Within optB88-vdW, WNbS4 (P-6m2, no. 187) (at a pressure of 1.5 GPa) is found to have an electronic DOS in a window of about ±0.2 eV centered on the Fermi energy of 0.447 states/eV per atom. Ga3AlO6 (Cm, no. 8) (+1.5% [001] uniaxial strain) was studied in SevenNet-0 (machine-learned potential), where its cell volume per atom equals 10.6 Å^3/atom. Within r2SCAN+rVV10, WMo3 (R-3m, no. 166) is found to have an electronic DOS in a window of about ±0.2 eV centered on the Fermi energy of 0.516 states/eV per atom and an average Fermi velocity of 7.999 10⁵ m/s. Ge2NBr (Pmn21, no. 31) (using the Ge2NCl cell parameters) was studied in LDA (remark: doubtful: the gap is so narrow that the bands may be inverted), where its effective mass of electrons equals 0.27 m₀. Within LDA, In3GaSbAs3 (Pmm2, no. 25) is found to have a cell volume per atom of 28.0 Å^3/atom. Within HSE06, a 2D sheet of Hf2ZrS5Se is found to have a calculated smallest valence-to-conduction band gap at the same k-point of 1.894 eV. TaNb2C3 (P-3m1, no. 164) (+1.2% [0001] uniaxial strain) was studied in PBE, where its lattice parameter along the a axis equals 3.158 angstrom, its c equals 7.861 angstrom, its volumetric mass density equals 9.849 g/cm³, its mean distance to the closest neighbouring atom equals 2.239 angstrom, its minimum first-shell distance around C equals 2.236 angstrom and its longest C–X distance (X = first-shell neighbor) equals 2.259 angstrom. MgCdZnO3 (Cm, no. 8) (at a pressure of 12 GPa) was studied in LDA, where its effective mass of electrons equals 0.18 m₀. Within r2SCAN, Sn2SSe (Pmm2, no. 25) is found to have a calculated electronic band gap of 0.00 eV. ZnVO2S (P4/mmm, no. 123) was studied in PBE (remark: doubtful), where its spin polarization around the Fermi energy equals 56.39 %. InTe (Fm-3m, no. 225) (+0.5% (001) biaxial strain) was studied in SevenNet-0 (machine-learned potential), where its lowest zone-center optical phonon frequency (negative if imaginary) equals 44.10 cm^-1. Within rev-vdW-DF2, SnPtTe4 (P2/m) (-3% biaxial strain in the (010) plane) is found to have a mean in-plane stress σ_∥ (positive = tensile) of -3.537 GPa. Within PBE, beta-cristobalite SiO2 (I-42d, no. 122) (+1.5% biaxial (001) strain at constant perpendicular cell length) is found to have a lowest zone-center optical phonon frequency (negative if imaginary) of 108.3 cm^-1, an average high-frequency dielectric constant of 2.167, a n_avg (long-wavelength limit, mean over directions) of 1.472 and a Δn (n_e − n_o) of 0.000. In the lab, unstrained SiO2 (amorphous) shows an electronic permittivity of 2.13 (293 K, square of refractive index). In the lab, unstrained SiO2 (amorphous, fused quartz) shows a refractive index of 1.46 (visible). In the lab, unstrained SiO2 (quartz (amethyst), P3121) shows a size of the birefringence of 0.009 (single crystal). Within MACE-MPA-0 (machine-learned potential), Pb2ZrNbO6 (P4/mmm, no. 123) (uniaxial ε_[001] = -2.25%, ε_⊥ = 0) is found to have an E(ε) − E(0) of 6.751 meV per atom and a uniaxial stress (tension positive) of -7.007 GPa. Within Stillinger-Weber (force field), a 2D sheet of WSSe (biaxial in-plane strain ε = +1%) (remark: without LO-TO splitting) is found to have a highest Γ-point phonon frequency of 483 cm^-1. NbMoPt4Si6 (Pm) was studied in MACE-MPA-0 (machine-learned potential), where its lowest zone-center optical phonon frequency (negative if imaginary) equals 46.88 cm^-1. Within LDA, rutile ZnF2 (P42/mnm, no. 136) (-1.5% [001] uniaxial strain) is found to have a directionally averaged hole effective mass (harmonic mean) of 2.615 m₀, an E(ε) − E(0) of 0.986 meV per atom and a uniaxial stress (tension positive) of -1.913 GPa. Within r2SCAN, PbHgSe2 (P-4m2, no. 115) is found to have a cell volume per atom of 34.6 Å^3/atom. α-Al2O3 (R-3c, no. 167) (at a pressure of 5 GPa) was studied in PBEsol (remark: without LO-TO splitting), where its highest Γ-point phonon frequency equals 758 cm^-1. In the lab, Al2O3 (corundum, R-3c) at ambient pressure shows a highest zone-centre phonon of 751 cm⁻¹ (ceramic, Raman backscattering). Within LAK, RuFe (Pm-3m, no. 221) is found to have a magnetic moment of 2.00 μB per atom. Within PBE, Hf2ZrSiO8 (Amm2, no. 38) (using the Hf2ZrTiO8 cell parameters) is found to have an effective mass of electrons of 1.05 m₀. Within PET-OMAD-S (machine-learned potential), Ga6PSb5 (Cm) is found to have a cell volume per atom of 26.9 Å^3/atom. Within PET-OMat-S (machine-learned potential), Zr3BC2 (I4/mmm) (at 16 GPa) is found to have a cell volume per atom of 12.6 Å^3/atom. Within r2SCAN, B2NP (P3m1, no. 156) (+1% [0001] uniaxial strain) is found to have a cell volume per atom of 8.9 Å^3/atom.